Hg$_{2}$Zn$_{3}$S$_{3}$Te$_{2}$ in R3m; MACE-MPA-0 (machine-learned potential); volume: 26.8 Å³/atom
NbRu$_{2}$Mg in Fm-3m; r2SCAN; volume: 15.1 Å³/atom
LaCuSb in P63/mmc; r2SCAN; volume: 24.9 Å³/atom
Hf2Mn3Ni in R-3m; PET-OMat-S (machine-learned potential); volume: 13.8 Å³/atom
TaMo6 in Fmmm; HISS; volume: 15.7 Å³/atom
GaBPAs in R3m; LDA; volume: 16.6 Å³/atom
WMoSe$_{4}$ in P-6m2, P-6m2 ordering, 0% unlike pairs; GFN1-xTB (tight binding) (remark: doubtful: it relaxed to a cell whose proportions differ from the given one's by over 8%); volume: 19.3 Å³/atom
CsBe4As3 in P4/mmm; SevenNet-0 (machine-learned potential); volume: 19.2 Å³/atom
TiPdGe in Pnma, at p = 10 GPa; PET-OMat-S (machine-learned potential); volume: 14.9 Å³/atom [lab value: TiPdGe (P-62m) at ambient pressure: volume = 15.52 Å³/atom (293 K, diffraction)]
B1 yttrium nitride; PBEsol; volume: 14.3 Å³/atom [lab value: volume = 14.65 Å³/atom (diffraction)]
In$_{3}$Al$_{2}$P$_{5}$ in R3m, -1% isotropic strain within the (11-20) plane; GFN1-xTB (tight binding); volume: 24.2 Å³/atom
La$_{2}$RhNiB$_{2}$N$_{2}$ in P-4m2; HSE06; volume: 13.3 Å³/atom
CoNiSi$_{2}$ in P2$_{1}$; PET-OMat-S (machine-learned potential); volume: 11.1 Å³/atom
HfZr2Pt4As4 in Pm; SevenNet-l3i5 (machine-learned potential); volume: 18.5 Å³/atom
Zr$_{2}$BP in Cmcm; r2SCAN; volume: 16.5 Å³/atom
In2C3N6 in C2/m; HSE06; volume: 11.7 Å³/atom
zirconium titanate (ZrTiO$_{4}$) in P2/c, -2% isotropic strain within the (010) plane; PBEsol; volume: 10.3 Å³/atom
Ti$_{2}$VPtN in P4/mmm, -1.5% isotropic strain within the (110) plane; PET-OMAD-S (machine-learned potential); volume: 12.5 Å³/atom
C11b Cr$_{2}$Al, at p = 4 GPa; PBEsol; volume: 12.0 Å³/atom
rubidium lead iodide (RbPbI$_{3}$) in R-3c; r²SCAN+SOC; volume: 48.0 Å³/atom
Si$_{4}$CSn$_{3}$ in Pmm2, +1% isotropic strain within the (001) plane; PBEsol; volume: 21.8 Å³/atom
C$_{7}$H$_{3}$F$_{2}$N in P2$_{1}$/m, at p = 1.5 GPa; PET-OMat-S+D3(BJ) (machine-learned potential); volume: 10.6 Å³/atom [lab value: C7H3F2N (P21/m) at ambient pressure: volume = 11.80 Å³/atom (172 K, diffraction)]
CuZrF6 in I4/m; SevenNet-l3i5 (machine-learned potential) (remark: doubtful: this method may have relaxed the cell to another structure than the given one); volume: 16.8 Å³/atom
MnAu5Ag2 in I4/mmm; SevenNet-0 (machine-learned potential); volume: 17.5 Å³/atom
rock-salt gallium phosphide in Fm-3m; GFN1-xTB (tight binding); volume: 18.6 Å³/atom [lab value: GaP (F-43m): volume = 20.24 Å³/atom (diffraction)]
L12 Fe$_{3}$Ga, -1.5% [111] uniaxial strain; r2SCAN; volume: 12.1 Å³/atom [lab value: unstrained Fe3Ga (Pm-3m): volume = 12.67 Å³/atom (diffraction)]
Mg$_{3}$HgZn$_{4}$Se$_{8}$ in P3m1, -2% isotropic strain within the (0001) plane; PET-MAD-S 1.6 (machine-learned potential); volume: 24.3 Å³/atom
MnNiZn$_{6}$ in Fm-3m; r2SCAN (remark: not the ground state); volume: 13.2 Å³/atom
ZnAl$_{2}$S$_{2}$TeSe in P1; r2SCAN; volume: 24.2 Å³/atom
ZnCrF6 in R-3; r2SCAN; volume: 11.9 Å³/atom
ScCrO$_{4}$ in I4$_{1}$/amd, initial structure: I41/amd; r2SCAN; volume: 11.7 Å³/atom
SmFeGe in P4/nmm; PET-OMat-S (machine-learned potential); volume: 19.3 Å³/atom